{"formula": "InGaN2", "sg": "P3m1", "xc": "PET-MAD-S 1.6 (machine-learned potential)", "bulk modulus [GPa]": 158}
{"formula": "chalcopyrite ZnGeP2", "sg": "I-42d", "xc": "PBE", "bulk modulus [GPa]": 74, "experiment": "bulk modulus 79 GPa (energy-dispersive x-ray diffraction in a diamond anvil cell)"}
{"formula": "ZrTi2CrC4", "sg": "C2/m", "xc": "PET-OMat-S (machine-learned potential)", "bulk modulus [GPa]": 227}
{"formula": "hexagonal GaZnNi₈La₂", "sg": "P6̄m2", "xc": "MACE-MPA-0 (machine-learned potential)", "bulk modulus [GPa]": 121}
{"formula": "tetragonal SiZrN₂", "sg": "P4/mmm", "xc": "PET-OMAD-S (machine-learned potential)", "bulk modulus [GPa]": 187}
{"formula": "rhombohedral AgNaClBr", "sg": "R3m", "xc": "PBE+D3", "bulk modulus [GPa]": 30}
{"formula": "tetragonal InLi₂PTe", "sg": "P4/mmm", "xc": "PBEsol", "bulk modulus [GPa]": 42}
{"formula": "CaF2-type cobalt disilicide", "xc": "GFN1-xTB (tight binding)", "bulk modulus [GPa]": 174, "experiment": "CoSi2 (Fm-3m): bulk modulus 158 GPa (298 K, 660 Å film on Si(100), from fitted C11 and C12, Brillouin scattering)"}
{"formula": "B2 cobalt aluminide", "case": "constrained to the CoFe lattice", "xc": "EAM (force field)", "bulk modulus [GPa]": 266, "experiment": "unstrained CoAl (Pm-3m): bulk modulus 162 GPa"}
{"formula": "monoclinic ordered ZnSe₀.₂₅S₀.₂₅Te₀.₅", "sg": "P2/m", "xc": "PBEsol", "bulk modulus [GPa]": 75}
{"formula": "orthorhombic NbTa₂VC₄", "sg": "Pmm2", "xc": "PET-OMAD-S (machine-learned potential)", "bulk modulus [GPa]": 291}
{"formula": "trigonal MoHfC", "sg": "P3m1", "xc": "PET-OMat-S (machine-learned potential)", "bulk modulus [GPa]": 198}
{"formula": "tetragonal Al₂TiCo₂Ni", "sg": "P4̄m2", "xc": "SevenNet-0 (machine-learned potential)", "bulk modulus [GPa]": 123}
{"formula": "rhombohedral ordered Mg₀.₃₇₅Cd₀.₆₂₅Se₀.₂₅Te₀.₇₅", "sg": "R3m", "xc": "PET-OMat-S (machine-learned potential)", "bulk modulus [GPa]": 36}
{"formula": "rutile titanium dioxide", "case": "constrained to the MoO₂ lattice", "xc": "PBE", "bulk modulus [GPa]": 142, "experiment": "unstrained TiO2 (rutile, P42/mnm): bulk modulus 216 GPa"}
{"formula": "CdSb2", "sg": "P21/m", "xc": "PET-MAD-S 1.6 (machine-learned potential)", "bulk modulus [GPa]": 38}
{"formula": "orthorhombic HfTa₂Si₆", "sg": "C222", "xc": "MACE-MPA-0 (machine-learned potential)", "bulk modulus [GPa]": 216}
{"formula": "tetragonal GaBP₂", "sg": "P4̄m2", "xc": "PBEsol", "bulk modulus [GPa]": 117}
{"formula": "palladium", "xc": "r2SCAN", "bulk modulus [GPa]": 186, "experiment": "bulk modulus 189 GPa (fcc, 293 K, adiabatic)"}
{"formula": "Tl2Ga2SbBi3", "sg": "Pm", "xc": "MACE-MPA-0 (machine-learned potential)", "bulk modulus [GPa]": 28}
{"formula": "trigonal GaLaTe₃", "sg": "P3m1", "xc": "MACE-MPA-0+D3(BJ) (machine-learned potential)", "remark": "doubtful: it relaxed to a cell whose proportions differ from the given one's by over 8%", "bulk modulus [GPa]": 36}
{"formula": "CSi3", "sg": "P-4m2", "xc": "LDA", "bulk modulus [GPa]": 133}
{"formula": "trigonal Sc₂YLaO₆", "sg": "P3̄m1", "xc": "MACE-MPA-0 (machine-learned potential)", "bulk modulus [GPa]": 142}
{"formula": "hexagonal ordered In₀.₅Ga₀.₅S", "sg": "P6̄m2", "xc": "PBE+D3(BJ)", "bulk modulus [GPa]": 32}